Simulation summary

DFT (PBEsol) predicts that rhombohedral CPbSi8 in R3m, no. 160 has an enthalpy of formation of 0.37 eV/atom.
DFT (PBEsol) gives hexagonal Ga2P2Sr in P63/mmc, no. 194 a bulk modulus B_0 of 66 GPa.
MACE-MPA-0 (machine-learned potential) predicts that tetragonal LaO6Ti2Y in P4/mmm, no. 123 has a polycrystalline shear modulus in the Voigt-Reuss-Hill approximation of 77.52 GPa, an isotropic Young's modulus in the Voigt–Reuss–Hill (VRH) scheme of 207.1 GPa, a C11 of 354.3 GPa, a C12 of 144.1 GPa, a C13 of 133.1 GPa and a C33 of 362.1 GPa.
DFT-LDA predicts that VTe2 in P63mc has a net spin moment of 0.34 Bohr magnetons per atom.
B1WC predicts that orthorhombic F2LiO4Sb3 in Amm2, no. 38 has an average volume per atom of 15.3 Å³/atom.
DFT (PBEsol) predicts that cubic PdSe2 has an average volume per atom of 19.4 Å³/atom. In the lab, PdSe2 (Pbca) shows a volume of 21.20 Å³/atom (diffraction).
DFT (PBEsol) predicts that Ga2TeSe2 in P1 has an effective mass of electrons of 0.13 m₀.
HSE06+D3(BJ) gives orthorhombic BrInO in Pmmn, no. 59 an average volume per atom of 20.7 Å³/atom.
PET-OMAD-S (machine-learned potential) gives Hg2Zn3S5 in R3m (-2% uniaxial strain along [1-100]) an average volume per atom of 21.3 Å³/atom.
r2SCAN+SOC gives tetragonal FeO in I4/mmm, no. 139 (on the lattice of FeN) a DOS within ~0.4 eV of E_F of 1.097 states/eV per atom, a highest spin magnetic moment among all atomic sites of 3.551 μB and a maximum absolute local orbital moment of 0.073 μB. Measurements on FeO (Fm-3m) find an ordered moment of 4.03 μB (for Fe, for the composition Fe₀.₉₉O, at 8 K, by neutron diffraction, on a powder).
WC gives tetragonal GaInTi10Zn8 in I4/mmm, no. 139 (remark: doubtful: it includes the strain energy of another functional's geometry) an enthalpy of formation of -0.28 eV/atom.
DFT (PBEsol) gives orthorhombic AlCdCl5 in Immm, no. 71 an enthalpy of formation of -1.22 eV/atom.